First-principles data

Calculations on InGa₃N₄ (space group R3m, No. 160) with r2SCAN-L yield a theoretical band gap E_g of 0.6 eV. Measurements on InGa3N4 (alloy, P63mc) find a band gap of 2.55 eV (film, 105 nm, 295 K, optical transmission).

Calculations on PtTa₂S₄Se₂ (space group C2/m, No. 12) (under 6 GPa) with r2SCAN+D3(BJ) yield a density of states within about 0.2 eV of the Fermi energy of 0.144 states/eV per atom.

With PET-OMAD-S (machine-learned potential), we obtain for NaAgI₆ (space group P1̄, No. 2) an E_f of -0.5 eV atom⁻¹.

Calculations on CsScH₂P₂O₈ (space group P2₁/c, No. 14) (+4.5% [100] uniaxial strain) with vdW-DF-C09 yield a theoretical band gap E_g of 4.7 eV.

With r2SCAN+D3(BJ), we obtain for hexachlorobenzene (C₆Cl₆) ((100) in-plane biaxial strain of +0.5%) a theoretical band gap E_g of 3.6 eV.

With GFN1-xTB (tight binding), we obtain for GeW₄Se₁₀ (space group P3̄m1, No. 164) an atomic volume of 19 Å³/atom.

Calculations on cotunnite-type cadmium(II) fluoride (+3% (010) biaxial strain, out-of-plane dimension fixed) with BLYP yield a theoretical band gap E_g of 2.8 eV. Experimentally, unstrained CdF2 (cubic fluorite, Fm-3m) has a band gap of 8.0 eV.

Calculations on Ca2Au2Ga3Al (space group Cm) with SevenNet-0 (machine-learned potential) yield a bulk modulus K of 64 GPa.

With vdW-DF2, we obtain for rhombohedral LaAlO3 (space group R-3c) (+1.5% shear strain between [0001] and [11-20]) an effective mass of electrons of 0.81 m_0.

Calculations on CuInI₄ (space group C2/m, No. 12) (under 2 GPa) with r2SCAN+D3(BJ) yield a maximum first-shell bond length around copper of 2.835 angstrom and a ΔV/V_0 of -7.764 %.

With GGA-PBEsol, we obtain for Pb2KCuS2F2 (space group P-4m2) an atomic volume of 19 Å³/atom.

With HSE06, we obtain for WSTe (space group Aem2) a theoretical band gap E_g of 0.0 eV.

With HSE06, we obtain for dicalcium ruthenate (Ca₂RuO₄) (space group Cmce, No. 64) (under 4 GPa) a maximum atom-resolved spin moment of 1.511 μB. Experiment gives Ca2RuO4 (Pbca) an ordered moment of 1.3 μB (for Ru, by neutron diffraction, on a powder).

Calculations on CIN (space group R3m) with r2SCAN+D3(BJ) yield an effective mass of electrons of 0.91 m_0.

Calculations on Co₂Fe₃Sn₃ (space group Pmmm, No. 47) with r²SCAN (remark: doubtful: it includes the strain energy of another functional's geometry) yield an E_f of 0.3 eV atom⁻¹.

With LDA, we obtain for NbSn₂S₆ (space group C2/m, No. 12) (+1.5% [001] uniaxial strain) a density of states within about 0.2 eV of the Fermi energy of 0.218 states/eV per atom.

Calculations on BaSc₂Te₄O₁₂ (space group P1̄, No. 2) with HSE06 yield a theoretical band gap E_g of 4.7 eV.

Calculations on 21H-silicon carbide (space group P3m1, No. 156) ((0001) in-plane biaxial strain of -3%) with GGA-PBEsol yield a static dielectric constant of 10. Experimentally, unstrained SiC (wurtzite, P63mc) has a static permittivity of 9.66 (six-layer hexagonal cell).

Calculations on tetragonal SrSnO3 (space group I4/mcm) with r²SCAN yield an E_f of -2.5 eV atom⁻¹.

Calculations on Ti₆NiAs₂ (space group P6̄2m, No. 189) with PBEsol+DMFT yield a largest long-lived d-shell local moment in the paramagnetic state of 0.182 μB, a largest equal-time local magnetic moment of any d shell of 1.653 μB and a ratio of the quasiparticle effective mass to the band mass of 1.223.

Calculations on Pb₂Pd₃O₅ (space group Cmmm, No. 65) (under 15 GPa) with r²SCAN (remark: doubtful) yield a density of states within about 0.2 eV of the Fermi energy of 0.445 states/eV per atom.

Calculations on NbMoWSSe₅ (space group Cm, No. 8) with r2SCAN+D3(BJ) yield a shortest Se–neighbor distance in the first coordination shell of 2.524 angstrom and a maximum first-shell bond length around selenium of 2.590 angstrom.

With MACE-MPA-0+D3(BJ) (machine-learned potential), we obtain for Cd₃MgS₃Se (space group Amm2, No. 38) an E_f of -0.8 eV atom⁻¹.

With PET-OMat-S (machine-learned potential), we obtain for K₂AlH₅ (space group P4/mmm, No. 123) an elastic modulus C44 of 13.95 GPa, a Poisson's ratio from the Hill-averaged bulk and shear moduli of 0.218, a polycrystalline longitudinal elastic wave velocity v_l of 5.054 km s⁻¹, a polycrystalline transverse sound velocity of 3.035 km s⁻¹ and a Θ_D (elastic) of 397.7 K.

Calculations on AgLi₂IrH₆ (space group P3̄m1, No. 164) with HSE06 yield a unit-cell parameter a of 4.781 angstrom, a lattice constant c of 5.442 angstrom, a mass density of 4.934 g/cc, a mean nearest-neighbour distance of 1.794 angstrom, a shortest Li–neighbor distance in the first coordination shell of 2.015 angstrom and a maximum first-shell bond length around lithium of 2.015 angstrom.

Calculations on MnCoFe2 (space group P4/mmm) with PBEsol+DMFT yield a theoretical band gap E_g of 0.0 eV.

Calculations on ZnGd₃O (space group R3̄m, No. 166) with GGA-PBEsol yield a density of states within about 0.4 eV of the Fermi energy of 1.028 states/eV per atom, a Hill shear modulus of 47.40 GPa, a Young's modulus E in the Hill approximation of 119.1 GPa, an elastic modulus C11 of 141.3 GPa, an elastic modulus C12 of 48.33 GPa and an elastic modulus C13 of 54.86 GPa.

With GGA-PBEsol, we obtain for InGa₆P₇ (space group I4̄m2, No. 119) an E_f of -0.4 eV atom⁻¹.

Calculations on infinite-layer SrCuO₂ ((100) in-plane biaxial strain of -3.6%) with MACE-MPA-0 (machine-learned potential) yield an atomic volume of 13 Å³/atom.

Calculations on Mg₂ZrPbO₆ (space group R3, No. 146) (+3% (0001) biaxial strain, out-of-plane dimension fixed) with GGA-PBEsol (remark: doubtful) yield a hole conductivity effective mass (directional harmonic mean) of 2.529 m_0.

With HSE06, we obtain for GdSbSO2 (space group Cm) a net magnetic moment μ of 1.4 Bohr magnetons per atom.

With r²SCAN, we obtain for breathing pyrochlore CuInCr₄Se₈ (parallel spin configuration) a maximum atom-resolved spin moment of 2.922 μB.